Calculations on Sr₂Ag₂PSb (P-6m2) (pressure: 2 GPa) with DFT-PBEsol yield an atomic volume of 24 Å3/atom. Calculations on TiTa₄Cr₅ (P4/mmm) with DFT-r2SCAN yield an atomic volume of 14 Å3/atom. Calculations on CdCu (P4/mmm) with DFT-r2SCAN yield an atomic volume of 16 Å3/atom. Calculations on LiAg₂TaSe₄ (P-42m) with DFT-r2SCAN yield an atomic volume of 30 Å3/atom. Calculations on Bi₂Se₃S (Cm) with SevenNet-0+D3(BJ) (machine-learned potential) yield an atomic volume of 26 Å3/atom. Calculations on TiSn₃S₆Se₂ (C2) with SevenNet-l3i5 (machine-learned potential) yield an atomic volume of 24 Å3/atom. Calculations on rocksalt LuBi (Fm-3m) with rev-vdW-DF2 yield an atomic volume of 30 Å3/atom. Calculations on NbRu2Zn (Fm-3m) with r2SCAN-L yield an atomic volume of 15 Å3/atom. As measured, SiP (Cmc21) has a volume of 20.64 Å³/atom (293 K, diffraction). With HSE06+D3(BJ), we obtain for SiP (R3m) an atomic volume of 19 Å3/atom. As measured, CaZrO3 (Pnma) at ambient pressure has a volume of 12.87 Å³/atom (diffraction). With DFT-r2SCAN, we obtain for orthorhombic CaZrO3 (Pnma) (at 12 GPa) an atomic volume of 12 Å3/atom. With DFT-PBEsol, we obtain for Cu₂CoSiTe₄ (I-42m) (remark: not the ground state) an atomic volume of 25 Å3/atom. Calculations on chalcopyrite CdSnP₂ (I-42d) with DFT-PBEsol yield an atomic volume of 25 Å3/atom. With rVV10, we obtain for MnPt₅Zn₄ (P4/mmm) an atomic volume of 15 Å3/atom. Experimentally, unstrained Nb2O5 (C2/c) has a volume of 11.91 Å³/atom (diffraction). With HISS, we obtain for N-Nb₂O₅ (under biaxial strain of +2% in the (001) plane) an atomic volume of 14 Å3/atom. With rVV10, we obtain for Cr₂OTeBr₂ (Pmmn) (pressure: 1 GPa) an atomic volume of 22 Å3/atom. With DFT-PBEsol, we obtain for ScAgGe₂ (P4/nmm) an atomic volume of 18 Å3/atom.